{"compound": "AlGa3N4", "space_group": "Pm, No. 6", "method": "PET-OMAD-S (machine-learned potential)", "heat of formation [eV atom⁻¹]": -0.83}
{"compound": "Pb2Ge2SSeTe2", "space_group": "Pmm2, No. 25", "method": "rev-vdW-DF2", "remark": "doubtful: it includes the strain energy of another functional's geometry", "heat of formation [eV atom⁻¹]": -0.32}
{"compound": "AlInPt", "space_group": "F-43m, No. 216", "method": "PBE", "heat of formation [eV atom⁻¹]": -0.59}
{"compound": "VTaCN", "space_group": "Cm, No. 8", "method": "PBE", "heat of formation [eV atom⁻¹]": -0.64}
{"compound": "SnZrSe4", "space_group": "P2/m, No. 10", "method": "PBE+D3(BJ)", "heat of formation [eV atom⁻¹]": -0.79}
{"compound": "1T-TaSe2", "method": "rev-vdW-DF2", "remark": "doubtful: it includes the strain energy of another functional's geometry", "heat of formation [eV atom⁻¹]": -0.79}
{"compound": "schafarzikite-type NiSb2O4", "method": "PBE", "remark": "not the ground state; doubtful: it includes the strain energy of another functional's geometry", "heat of formation [eV atom⁻¹]": -0.94}
{"compound": "Ga3InTe4", "space_group": "I-42m, No. 121", "method": "PBE", "heat of formation [eV atom⁻¹]": -0.22}
{"compound": "HfZrO4", "space_group": "Pmmn", "method": "revPBE", "remark": "doubtful: it includes the strain energy of another functional's geometry", "heat of formation [eV atom⁻¹]": -3.21}
{"compound": "MgO", "space_group": "Fm-3m, No. 225", "experimental value": "formation enthalpy -601.7 kJ/mol (298 K, Kubaschewski thermochemical tables)", "method": "PBEsol+D3(BJ)", "remark": "doubtful: it includes the strain energy of another functional's geometry", "heat of formation [eV atom⁻¹]": -2.92}
{"compound": "Co4Sb3AsS4", "space_group": "R3, No. 146", "method": "PBE", "remark": "doubtful: it includes the strain energy of another functional's geometry", "heat of formation [eV atom⁻¹]": -0.36}
{"compound": "Al5ScY2N8", "space_group": "P1, No. 1", "method": "MACE-MPA-0 (machine-learned potential)", "heat of formation [eV atom⁻¹]": -1.27}
{"compound": "Sc4AlN5", "space_group": "I4/m", "method": "PBEsol", "heat of formation [eV atom⁻¹]": -1.88}
{"compound": "Na3SbO4", "space_group": "P2/c, No. 13", "experimental value": "Na3SbO4 (phase not stated): formation enthalpy -1.91 eV/atom (298 K)", "method": "PBEsol", "heat of formation [eV atom⁻¹]": -1.73}
{"compound": "GaAlSc2O6", "space_group": "R3, No. 146", "method": "PBE", "heat of formation [eV atom⁻¹]": -2.93}
{"compound": "LiCuO", "space_group": "I4/mmm", "experimental value": "formation enthalpy -391.9 kJ/mol (powder, 298 K, oxide melt drop solution calorimetry)", "method": "PBEsol", "heat of formation [eV atom⁻¹]": -1.20}
{"compound": "ZrSiO4", "space_group": "P2, No. 3", "experimental value": "ZrSiO4 (phase not stated): formation enthalpy -2036 kJ/mol (298 K)", "method": "PBEsol", "heat of formation [eV atom⁻¹]": -3.04}
{"compound": "CdGeHf2Cl12", "space_group": "R-3m", "method": "LDA", "remark": "doubtful: it includes the strain energy of another functional's geometry", "heat of formation [eV atom⁻¹]": -1.60}
{"compound": "TiGeSi2C2Sn2", "space_group": "P3m1, No. 156", "method": "PBE", "heat of formation [eV atom⁻¹]": 0.56}
{"compound": "NiRuGe2", "space_group": "P21, No. 4", "method": "r2SCAN", "heat of formation [eV atom⁻¹]": -0.23}
{"compound": "SnGeTe2", "space_group": "Cm, No. 8", "method": "PBEsol", "heat of formation [eV atom⁻¹]": -0.19}
{"compound": "CuNi2Co3", "space_group": "P-3m1, No. 164", "method": "PET-OMat-S (machine-learned potential)", "heat of formation [eV atom⁻¹]": 0.01}
{"compound": "Ti3Hf4N7", "space_group": "R-3m, No. 166", "method": "SevenNet-0 (machine-learned potential)", "heat of formation [eV atom⁻¹]": -1.79}
{"compound": "PtS2", "space_group": "P-3m1, No. 164", "system": "2D sheet, 1 layer", "method": "r²SCAN+rVV10", "remark": "doubtful: it includes the strain energy of another functional's geometry", "heat of formation [eV atom⁻¹]": -0.44}